DFT results

HSE06@PBE run on LiZnN in F-43m, No. 216, +0.5% uniaxial strain along [111] finished: theoretical lowest direct band-gap energy E_dir = 1.904 eV; vs experimental value: unstrained LiZnN (F-43m): band gap = 1.98 eV (photoacoustic spectroscopy)
DSH run on KLiTe in P-6m2, No. 187 finished: theoretical bandgap = 3.59 eV
HISS run on chalcopyrite CuInTe2, -1% uniaxial strain along [100] finished: atomic volume = 30.1 A^3/atom; vs experimental value: unstrained CuInTe2 (I-42d): volume = 29.33 Å³/atom (diffraction)
PBEsol run on HfTaNbAu in F-43m, No. 216 finished: bulk modulus B = 182 GPa
r2SCAN0 run on In2Al2As3Bi in Amm2, No. 38 finished: theoretical lowest direct band-gap energy E_dir = 0.664 eV
r²SCAN run on Y2CSe in P6_3/mmc, No. 194 finished: atomic volume = 20.3 A^3/atom
r2SCAN+D3(BJ)-ATM run on BaCdLa2O5 in Immm finished: lowest optical phonon frequency at Γ (imaginary shown as negative) = -150.5 cm^-1, average ε∞ = 4.383, n∞ (orientational average) = 2.094
r²SCAN run on RbNa2SbSeS3 in Cm, No. 8, on the lattice of CsNa2SbSeS3 finished: nearest-neighbor distance averaged over all atoms = 2.633 Å, average Rb-site bond length (18 nearest neighbors) = 4.040 Å
r²SCAN run on γ-NaAlO2 finished: theoretical lowest direct band-gap energy E_dir = 4.420 eV
r²SCAN run on La2ZnHg5Si2 in Amm2, No. 38 finished: volumetric mass density = 10.22 g/cm^3, nearest-neighbor distance averaged over all atoms = 2.714 Å, lattice parameter along the a axis = 6.378 Å, b = 6.318 Å, cell parameter along the c axis = 11.31 Å, mean bond length at the Zn site for 4-fold coordination = 2.609 Å
LAK run on Pd5Pb in C2/m, No. 12 finished: theoretical bandgap = 0.00 eV
r²SCAN run on ScTeSe in Cm, No. 8 finished: atomic volume = 24.6 A^3/atom
HSE06 run on Cs2Al2P2S in C2/m finished: formation enthalpy = -0.89 eV per atom
HISS run on BaY2O2 in I4/mmm, No. 139 finished: bulk modulus B = 37 GPa
PBEsol run on BaSc2HfO6 in R3, No. 146 finished: effective mass of electrons = 1.74 mₑ
PBEsol run on RhCuAl2 in P4/mmm, No. 123 finished: transverse wave speed cT in a polycrystalline solid = 2.972 km s⁻¹, Debye temperature from elastic constants = 421.9 K